DFT results

We ran HSE06 on Na6TlTe2 (P3m1) and found that its calculated energy band gap is 0.29 eV.
When Tl3VO4 (thallium(I) orthovanadate) (I-43m) is calculated with HSE06, the calculated energy band gap is 3.20 eV.
When CuZnGa2Al(NH3)Se5S (Pmn21) is calculated with HSE06, the calculated energy band gap is 1.18 eV.
When Li2In5As3Te4 (Cmc21) is calculated with r2SCAN+rVV10, the calculated energy band gap is 0.75 eV.
We ran G0W0 with spin-orbit coupling on Sr3SnSe2S2 (Cm) and found that its calculated energy band gap is 1.78 eV.
We ran r2SCAN on scandium aluminum nitride (Sc6Al2N) (Fm-3m) and found that its calculated energy band gap is 0.00 eV.
When Zn2(C2H8N2)(HPO3)2 (P21/c) is calculated with HSE06, the calculated energy band gap is 6.99 eV.
Measurements on Ba2ScTaO6 (Fm-3m) find a band gap of 4.66 eV (powder, diffuse reflectance). When double perovskite Ba2ScTaO6 (Fm-3m) is calculated with HSE06, the calculated energy band gap is 4.68 eV.